Calculated properties

| compound | symmetry | system | method | remark | result | experiment |
|---|---|---|---|---|---|---|
| F3In | R-3c | at 15 gigapascals | r²SCAN | - | lowest optical phonon at the zone centre (negative if imaginary) 43.08 cm⁻¹ | - |
| CsH2SbO4 | P21 | - | GGA-PBE | doubtful | hole mass (harmonic mean over directions) 8.139 m_e | - |
| CrCu2NiO4 | P2/c | - | PBE+U | - | largest spin moment on one atom 2.920 μB | - |
| ordered Hf0.5Zr0.5C | P4/mmm | - | PW91 | - | density of states within about 0.2 eV of the Fermi level 0.139 states/eV per atom | - |
| Pb5Si2Sn | P3m1 | at 6 gigapascals | LDA+SOC | - | density of states within about 0.2 eV of the Fermi level 0.234 states/eV per atom | - |
| GaS | - | two-dimensional (2D) nanosheet, in the unit cell of GaSe | HSE06@PBE | - | electron affinity 4.23 eV | - |
| Ba2O6TiZr | P4mm | uniaxial [100] strain of -1% | DFT-LDA | - | lowest optical phonon at the zone centre (negative if imaginary) 91.96 cm⁻¹ | - |
| BaCa7S12Zn4 | Pm | in the unit cell of BaSr7Zn4S12 | GGA-PBE | - | mean distance to the nearest neighbour 2.551 Å; mean distance from the Ca site to its first shell of neighbours 3.155 Å | - |
| Cd2MgO4Sn | Pmm2 | - | GGA-PBE | - | volume 16.3 Å³ per atom | - |
| Cu3S2Se | P-6m2 | uniaxial [0001] strain of -2.4% | GGA-PBEsol | doubtful | mean transverse strain 0.486 % | - |
| AlAsGaP | Pmm2 | ε_biax = +0.5% in the (001) plane | HSE03 | - | calculated smallest direct gap 1.949 eV | - |
| GeO6Si2 | C2 | +2.4% [001] uniaxial strain, lateral dimensions fixed | GGA-PBEsol | - | mean electron effective mass 0.53 electron masses | - |
| As2NiV | Pmn21 | - | MACE-MPA-0 (machine-learned potential) | - | formation energy -0.36 eV per atom | - |
| wurtzite GaAs | P63mc | -1.5% biaxial strain in the (0001) plane | HSE | - | calculated band gap 1.13 eV | unstrained GaAs (cubic, F-43m): band gap = 1.42 eV (direct) |
| AgO | P42/mmc | ε_biax = +1.6% in the (001) plane | PET-OMAD-S (machine-learned potential) | without LO-TO splitting | highest zone-center phonon frequency 473 cm⁻¹ | - |
| rocksalt NSc | Fm-3m | - | revTPSS | - | volume 11.5 Å³ per atom | volume = 10.94 Å³/atom (diffraction) |
| ordered Hf0.5Zr0.5N | P4/mmm | ε_biax = +3% in the (001) plane, all other strains zero | SevenNet-l3i5 (machine-learned potential) | without LO-TO splitting | highest zone-center phonon frequency 433 cm⁻¹ | - |
| BiCs2Pb3 | R-3m | - | r2SCAN+rVV10 | doubtful | density of states within about 0.2 eV of the Fermi level 0.523 states/eV per atom | - |
| rocksalt IK | - | - | rSCAN | - | calculated band gap 4.50 eV | band gap = 6.34 eV |
| Ge3O8Zr | P2/m | - | MACE-MPA-0 (machine-learned potential) | - | volume 10.6 Å³ per atom | - |
| BiIn | Immm | +1% [100] uniaxial strain, lateral dimensions fixed | GGA-PBE | - | density of states within about 0.2 eV of the Fermi level 0.441 states/eV per atom; mean Fermi velocity 11.43 10⁵ m/s | - |
| Se8Ta3 | R-3 | in the unit cell of Ir3Se8 | GGA-PBEsol | - | density of states within about 0.4 eV of the Fermi level 0.580 states/eV per atom | - |
| Cl2MoP2W | P-6m2 | at 1.5 gigapascals | PBE+D3(BJ) | - | volume 16.4 Å³ per atom | - |
| C2Ge2PbSi3 | Cmm2 | uniaxial [001] strain of -1% | PET-MAD-S 1.6 (machine-learned potential) | - | energy relative to the unstrained cell 0.472 meV/atom; uniaxial stress, positive in tension -0.936 GPa | - |